First-principles data

At the GLLB-SC level, AlAs4Ga3 (P-43m) (using the Ga3AlP4 cell parameters) shows a calculated E_g^dir of 2.100 eV. In the lab, Ga0.75Al0.25As (alloy, F-43m) shows a band gap of 1.81 eV (film, 300 K, direct, reflectivity).
According to MS-PBEl, BaGaPt4 (F-43m) has a formation energy of -0.44 eV/atom.
According to PET-MAD-S 1.6 (machine-learned potential), Fr2H6KRb3 (Cm) has a formation energy of -0.19 eV/atom.
According to r2SCAN, aluminum arsenate (I4_1/amd) has a lowest Γ-point phonon frequency excluding acoustic modes (imaginary reported as negative) of -185.4 cm-1, a ⟨ε_∞⟩ of 3.472, a directionally averaged long-wavelength refractive index of 1.863 and a n_e − n_o of 0.171. In the lab, AlAsO4 (trigonal, P3121) shows a refractive index of 1.596 (at 589.6 nm).
At the HSE06 level, Cu2Ta (P6/mmm) shows a mean atomic volume of 13.7 Å^3/atom.
At the optB86b-vdW level, NbMnIrNi (Pmmm) shows a net magnetic moment μ of 0.61 μB/atom.
At the r²SCAN+SOC level, TaTiW2 (P2/m) shows a mean atomic volume of 16.4 Å^3/atom.
At the r²SCAN+D3(BJ) level, InS (R3m) (-3.6% biaxial strain in the (0001) plane) shows a mean atomic volume of 25.1 Å^3/atom. In experiments on unstrained InS (Pnnm), the volume is 23.29 Å³/atom (diffraction).